First-principles data

Compound & Space group & System & Method & Remark & Calculated energy band gap [eV] & measured \\
\hline
PtSn$_2$ & I4/mcm & - & HSEsol+SOC & - & 0.0 & - \\
Mg2AgInSe4 & I-42m & -0.75% biaxial strain in the (100) plane & r²SCAN & - & 1.7 & - \\
IrSSb & P2$_1$3 & keeping the CoSbS lattice & GGA-PBEsol & - & 0.9 & - \\
BiGa$_2$Sb & P-4m2 & - & HSE & - & 0.0 & - \\
Ag$_2$Ca$_4$IrN$_2$Rh & I4/mmm & - & rSCAN & - & 0.0 & - \\
As$_4$MgPb$_2$Zn & I-4 & [100] axis strained by +2.4%, remaining dimensions unchanged & GGA-PBEsol & - & 0.0 & - \\
As$_2$GeO$_8$Sr & C2/m & - & mBEEF & - & 3.5 & - \\
Cd$_3$S$_3$TeZn & P3m1 & - & PBE0 & - & 1.3 & - \\
MgPb$_2$S$_4$Sn & C2/m & - & mBEEF & - & 0.7 & - \\
Mg$_2$O$_3$Zn & P4/nmm & - & WC & - & 2.4 & - \\
germania & Pa-3 & - & HISS & - & 4.4 & GeO2 (rutile, P42/mnm): band gap 4.68 eV (10 K, optical absorption) \\
AlPSi & R3m & under biaxial strain of +0.75% in the (11-20) plane & AK13 & - & 2.2 & - \\
Hg$_5$S$_4$Te & I-4m2 & - & HSE & - & 0.0 & - \\
BaNbO$_6$ScSr & Cm & under biaxial strain of -0.5% in the (001) plane & TASK & - & 3.9 & - \\
GeLa$_2$Y & P4/mmm & - & HSE12+SOC & - & 0.0 & - \\
Ca$_2$O$_8$Pb$_3$ & C2/m & at p = 10 GPa & HISS & doubtful: the k-points may have missed a band edge, or a crossing of bands & 3.5 & - \\
I$_5$K$_2$Li$_3$ & C2/m & under +1.8% shear between [001] and [010] & DD-RSH-CAM+SOC & - & 5.8 & - \\
Mg$_2$Pd$_3$Sc & P4/mmm & [110] axis strained by +3%, remaining dimensions unchanged & HSE & - & 0.0 & - \\
I$_3$Rb$_2$Tl & Immm & under biaxial strain of -0.75% in the (001) plane & GW (G0W0 from HSE06) & - & 5.5 & - \\
Al$_2$AsIn$_2$P$_3$ & Pmm2 & - & EV93 & - & 1.7 & - \\
CsF$_3$Ta & Pm-3m & keeping the CsVF$_3$ lattice & GGA-PBEsol & doubtful: a missing or small moment may come from starting with too little spin, or none & 0.0 & - \\
Ag$_2$SnY$_2$ & P2/m & - & LDA & - & 0.0 & - \\
Pt$_5$Sr & P6/mmm & - & HSE & - & 0.0 & - \\
CaGeSr & F-43m & - & evGW0@r2SCAN & - & 1.3 & - \\